DFT results

- Co₃NiSb₄ in P3̄m1: r²SCAN volume 16.8 Å³/atom
- YMnAsTe in Pmmn: r2SCAN+rVV10 volume 24.9 Å³/atom
- La₂Mg₃Ge₃ in C2/m: r²SCAN volume 24.2 Å³/atom
- Y₅N₄ in P3̄m1: r²SCAN volume 16.6 Å³/atom
- SiS₂ in Pmc2₁, no spin: r2SCAN+rVV10 volume 21.6 Å³/atom [expt.: SiS2 (I-42d): volume = 21.34 Å³/atom (diffraction)]
- Ta₃Sb₄ in C2/m: r2SCAN+rVV10 volume 21.4 Å³/atom
- MgCoTe₃ in P2₁: r2SCAN+rVV10 volume 26.2 Å³/atom
- LiBa₂Ge₃ in P6/mmm: r²SCAN volume 28.0 Å³/atom
- Cs₂K₇Ti₄HF₂₆ in Cm: r²SCAN volume 17.2 Å³/atom
- BiAuSc₂O₆ in P1: r2SCAN+rVV10 volume 12.6 Å³/atom
- KNa₂Sb in Pmmn: HSEsol volume 33.5 Å³/atom
- Mn₃Rh₄Ge in R3̄m: r²SCAN volume 14.0 Å³/atom
- Ti5Fe2GeC5 in P4/mmm: GGA-PBEsol volume 10.4 Å³/atom
- La₅SnSi₂O in I4/mcm: r²SCAN volume 28.5 Å³/atom
- ScTiMn₃Fe in C2/m: r²SCAN volume 14.7 Å³/atom
- V₂CuSn in C2/m: r²SCAN volume 15.1 Å³/atom
- Zr₂TaTc₂C₃ in I4/mmm: r²SCAN volume 12.9 Å³/atom
- Fe₂CuGe in F4̄3m: r²SCAN volume 12.3 Å³/atom
- Sr3FeN3 in P21/c: r²SCAN volume 18.1 Å³/atom
- CuAlNF in I4̄2d: r²SCAN volume 13.2 Å³/atom
- Ti₂Si₂O₇ in P2₁/c: r2SCAN+U volume 11.0 Å³/atom
- Cs₃RbAu₄ in P3̄m1: r²SCAN volume 46.2 Å³/atom
- Sc₃TiMnP₅ in R3̄m: r2SCAN+rVV10 volume 17.2 Å³/atom
- Bi₂VO₄ in C2/c: r2SCAN+U+rVV10 volume 16.6 Å³/atom